Q: What does DFT (r2SCAN) give for tetragonal Fe$_2$Ge$_3$ (P$\bar{4}$c2, tetragonal)?
A: The spin moment at the Fe site is 1.88 μB.

In the lab, FeCuS2 (I-42d) shows an ordered moment of 3.8 μB (chalcopyrite, for Fe).
Task: estimate the vdW-DF2 result for chalcopyrite FeCuS$_2$.
Answer: spin moment at the Fe site 3.06 μB

When V2FeO4 (Fd-3m) is measured, the ordered moment is 0.85 μB (spinel, for V).
Task: estimate the vdW-DF3-opt2 result for cubic V$_2$FeO$_4$.
Answer: spin moment at the Fe site 3.05 μB and spin moment at the V site 1.45 μB

In experiments on FeSb2O4 (P42/mbc), the ordered moment is 3.8 μB (for Fe, 4.2 K).
Q: What does r2SCANh give for tetragonal FeSb$_2$O$_4$ (P4$_2$/mbc, tetragonal)?
A: The spin moment at the Fe site is 3.45 μB.